First-principles data

crystal & space group & case & theory & cell volume per atom [A^3/atom] & experiment \\
\hline
B2Al5As4Bi3 & R3m & - & r2SCAN meta-GGA & 23.8 & - \\
orthorhombic perovskite PbZrO3 & Pbam & - & PET-OMat-S (machine-learned potential) & 14.7 & volume = 14.25 Å³/atom (300 K, diffraction) \\
SrMnInP & P4/nmm & - & DFT (PBEsol) & 22.0 & - \\
Al2SeSCl2 & Pm & - & PET-OMAD-S+D3(BJ) (machine-learned potential) & 23.2 & - \\
K2AgCoCl6 & P-3m1 & - & PET-OMat-S (machine-learned potential) & 28.1 & - \\
Au2In & C2/m & - & MACE-MPA-0 (machine-learned potential) & 20.0 & - \\
Fe3Ir3Co8 & Cmmm & +1.5% axial strain in the [010] direction & DFT (PBEsol) & 11.5 & - \\
KCuIn2Se4 & I-42m & - & r2SCAN meta-GGA & 29.5 & - \\